Simulation summary

Formula & Symmetry & System & Method & Remark & Heat of formation [eV per atom] & measured \\
\hline
Ti$_{3}$FeAl$_{3}$Si$_{2}$ & P$\bar{6}$2m, No. 189 & - & SCAN & - & -0.52 & - \\
HfTaGe & Pnma, No. 62 & - & r2SCAN & - & -0.64 & - \\
Ta2WMoO11 & R3m & sheet, 1 layer & HSE06 & doubtful: it includes the strain energy of another functional's geometry & -2.44 & - \\
Mg2ZnBN3 & I4/mmm & - & LDA & doubtful: it includes the strain energy of another functional's geometry & -0.78 & - \\
LaPd$_{4}$Ga & Cmmm, No. 65 & - & LDA & doubtful: it includes the strain energy of another functional's geometry & -0.79 & - \\
ScRh$_{3}$ & Pm$\bar{3}$m, No. 221 & - & PBEsol & - & -0.59 & formation enthalpy = -206.8 kJ/mol (powder, direct synthesis calorimetry) \\
ScSbSe$_{2}$Te & Cm, No. 8 & free-standing 2D crystal, layer count 1 & rVV10 & - & -0.77 & - \\
TiMnIrSn & F$\bar{4}$3m, No. 216 & - & PBEsol & - & -0.43 & - \\